compound & symmetry & case & experimental value & method & remark & result \\
\hline
ZrCuSiAs-type LaZnAsO(1 0 3) slab & P4/nmm, no. 129 & - & - & r²SCAN & may be polar & surface energy per unit area 0.88 J/m2 \\
BC9N2 & Cm, no. 8 & - & - & r²SCAN+U+rVV10 & - & formation energy -0.12 eV per atom \\
Ni16Pt15AuGe7Si24B & P1 & - & - & r²SCAN & - & average volume per atom 13.8 Å³/atom \\
Mn2CoGe & P4/nmm & - & - & r²SCAN & - & formation energy -0.20 eV per atom \\
orthorhombic calcium hafnate & Pnma, no. 62 & - & - & DD-r²SCANH with spin-orbit coupling & - & lowest direct band-to-band transition energy minus band gap in DD-r2SCANH 0.00 eV \\
Ti26Pd27Sn25 & R3 & - & - & r²SCAN & the magnetic order is undecided & largest atomic magnetic moment 0.37 μ_B; saturation magnetization 0.02 T; E(lowest non-FM order) − E(FM) 0.0 meV per magnetic atom \\
NiPbBi2(1 0 3) slab & Pnma, no. 62 & no spin & - & r²SCAN & - & surface energy per unit area 0.18 J/m2 \\
MnCo4Al5 & P4/mmm, no. 123 & - & - & r²SCAN & - & density 6.02 g cm⁻³; decomposition energy (negative if stable) 10 meV atom⁻¹; cohesive energy Ec 4.49 eV per atom; electronic density of states at the Fermi level N(EF) 0.30 per eV per atom \\
RuIr3 & R-3m, no. 166 & - & Ir0.75Ru0.25 (alloy, Fm-3m): bulk modulus 332 GPa (X-ray diffraction in a diamond anvil cell) & r²SCAN & - & compression modulus 370 GPa \\
La3CTe & Pm-3m, no. 221 & - & - & r²SCAN+rVV10 & - & density 6.77 g cm⁻³; decomposition energy (negative if stable) 162 meV atom⁻¹; cohesive energy Ec 5.29 eV per atom; electronic density of states at the Fermi level N(EF) 0.75 per eV per atom \\
In4Se5S & Imm2 & - & - & r²SCAN+rVV10 & - & average volume per atom 26.6 Å³/atom \\
GdBi11O12(SO3)6 & P1, no. 1 & - & - & r²SCAN & the magnetic order is undecided & net magnetization 0.15 μB/atom \\